Simulation summary

In the lab, InP (zincblende, F-43m) at ambient pressure shows a thermal conductivity of 70 W/(m K) (298 K). Calculations on zincblende InP (F$\bar{4}$3m) (at 3 GPa) with DFT-PBEsol yield a mean lattice thermal conductivity at 300 K of 58.16 W/(m K) and a mean lattice thermal conductivity at 300 K with a single isotope of each element of 58.88 W/(m K).
With DFT-PBEsol, we obtain for ordered Mg$_{0.75}$Zn$_{0.25}$S (P$\bar{4}$3m) a mean lattice thermal conductivity at 300 K of 14.84 W/(m K) and a mean lattice thermal conductivity at 300 K with a single isotope of each element of 15.48 W/(m K).
With PET-MAD-S 1.6 (machine-learned potential), we obtain for ScAuO2 (P63/mmc) a mean lattice thermal conductivity at 300 K of 18.40 W/(m K), a lattice thermal conductivity across the c axis at 300 K of 15.47 W/(m K), a lattice thermal conductivity along the c axis at 300 K of 24.27 W/(m K) and a mean lattice thermal conductivity at 300 K with a single isotope of each element of 18.41 W/(m K).
Calculations on CaCdC$_{2}$O$_{6}$ (R$\bar{3}$) with PET-OMAD-S (machine-learned potential) yield a mean lattice thermal conductivity at 300 K of 3.204 W/(m K), a lattice thermal conductivity across the c axis at 300 K of 3.372 W/(m K), a lattice thermal conductivity along the c axis at 300 K of 2.869 W/(m K) and a mean lattice thermal conductivity at 300 K with a single isotope of each element of 3.228 W/(m K).
When SiO2 (P3121) is measured, the thermal conductivity is 7.69 W/(m K) (quartz, average over directions), the thermal conductivity is 6.19 W/(m K) (quartz, in the basal plane, 323 K) and the thermal conductivity is 10.4 W/(m K) (single crystal, along c, 300 K, TPRC recommended value from compiled measurements). Calculations on low quartz (SiO$_{2}$) with DFT-PBEsol (remark: doubtful) yield a mean lattice thermal conductivity at 300 K of 5.047 W/(m K), a lattice thermal conductivity across the c axis at 300 K of 4.014 W/(m K), a lattice thermal conductivity along the c axis at 300 K of 7.113 W/(m K) and a mean lattice thermal conductivity at 300 K with a single isotope of each element of 5.057 W/(m K).
Calculations on BeZnSe$_{2}$ (R3m) (+1% biaxial strain in the (0001) plane) with PET-OMAD-S (machine-learned potential) yield a mean lattice thermal conductivity at 300 K of 21.69 W/(m K), a lattice thermal conductivity across the c axis at 300 K of 23.47 W/(m K), a lattice thermal conductivity along the c axis at 300 K of 18.12 W/(m K) and a mean lattice thermal conductivity at 300 K with a single isotope of each element of 23.79 W/(m K).
With DFT-PBEsol, we obtain for zincblende MgTe a mean lattice thermal conductivity at 300 K of 11.17 W/(m K) and a mean lattice thermal conductivity at 300 K with a single isotope of each element of 11.52 W/(m K).
When unstrained KNbO3 (orthorhombic, Amm2) is measured, the thermal conductivity is 4 W/(m K). Calculations on rhombohedral KNbO$_{3}$ (-0.75% biaxial strain in the (0001) plane) with PET-MAD-S 1.6+D3(BJ) (machine-learned potential) yield a mean lattice thermal conductivity at 300 K of 9.120 W/(m K), a lattice thermal conductivity across the c axis at 300 K of 9.130 W/(m K), a lattice thermal conductivity along the c axis at 300 K of 9.099 W/(m K) and a mean lattice thermal conductivity at 300 K with a single isotope of each element of 9.183 W/(m K).
Experimentally, AlP (F-43m) has a thermal conductivity of 90 W/(m K) (zincblende, 298 K). With DFT-PBEsol, we obtain for cubic AlP a mean lattice thermal conductivity at 300 K of 84.42 W/(m K) and a mean lattice thermal conductivity at 300 K with a single isotope of each element of 84.42 W/(m K).
Calculations on rocksalt CaS (at 1 GPa) with DFT-PBEsol yield a mean lattice thermal conductivity at 300 K of 31.22 W/(m K) and a mean lattice thermal conductivity at 300 K with a single isotope of each element of 33.66 W/(m K).
When CdSe (P63mc) at ambient pressure is measured, the thermal conductivity is 7.2 W/(m K) (polycrystal, 295 K, less the electrons' part, laser flash). With DFT-PBEsol, we obtain for zinc-blende CdSe (F-43m) (at 3 GPa) a mean lattice thermal conductivity at 300 K of 4.917 W/(m K) and a mean lattice thermal conductivity at 300 K with a single isotope of each element of 5.052 W/(m K).
With DFT-PBEsol, we obtain for rosiaite (PbSb$_{2}$O$_{6}$) (remark: doubtful) a mean lattice thermal conductivity at 300 K of 5.440 W/(m K), a lattice thermal conductivity across the c axis at 300 K of 6.881 W/(m K), a lattice thermal conductivity along the c axis at 300 K of 2.558 W/(m K) and a mean lattice thermal conductivity at 300 K with a single isotope of each element of 5.465 W/(m K).
Calculations on hexagonal LaCl$_{3}$ (-3% biaxial strain in the (0001) plane) with PET-OMat-S (machine-learned potential) yield a mean lattice thermal conductivity at 300 K of 2.068 W/(m K), a lattice thermal conductivity across the c axis at 300 K of 1.776 W/(m K), a lattice thermal conductivity along the c axis at 300 K of 2.654 W/(m K) and a mean lattice thermal conductivity at 300 K with a single isotope of each element of 2.083 W/(m K).
When HfSiO4 (I41/amd) is measured, the thermal conductivity is 13.3 W/(m K) (polycrystal, 97.6% dense, 303 K, laser flash and hot disk) and the thermal conductivity is 11 W/(m K) (polycrystal, 295 K). With PET-OMat-S (machine-learned potential), we obtain for HfSiO$_{4}$ (I4$_{1}$/amd) a mean lattice thermal conductivity at 300 K of 16.34 W/(m K), a lattice thermal conductivity across the c axis at 300 K of 14.87 W/(m K), a lattice thermal conductivity along the c axis at 300 K of 19.29 W/(m K) and a mean lattice thermal conductivity at 300 K with a single isotope of each element of 16.45 W/(m K).
As measured, unstrained CdS (P63mc) has a thermal conductivity of 20 W/(m K) (300 K, approximate). As measured, unstrained CdS (greenockite, P63mc) has a thermal conductivity of 14 W/(m K) (in the basal plane) and a thermal conductivity of 16 W/(m K) (along c). Calculations on cubic CdS (F$\bar{4}$3m) (+3% biaxial strain in the (001) plane) with PET-OMAD-S (machine-learned potential) (remark: doubtful) yield a mean lattice thermal conductivity at 300 K of 17.69 W/(m K), a lattice thermal conductivity across the c axis at 300 K of 18.54 W/(m K), a lattice thermal conductivity along the c axis at 300 K of 15.99 W/(m K) and a mean lattice thermal conductivity at 300 K with a single isotope of each element of 18.63 W/(m K).
With PET-OMat-S (machine-learned potential), we obtain for LiZnP (F$\bar{4}$3m) (at 8 GPa) a mean lattice thermal conductivity at 300 K of 19.59 W/(m K) and a mean lattice thermal conductivity at 300 K with a single isotope of each element of 20.51 W/(m K).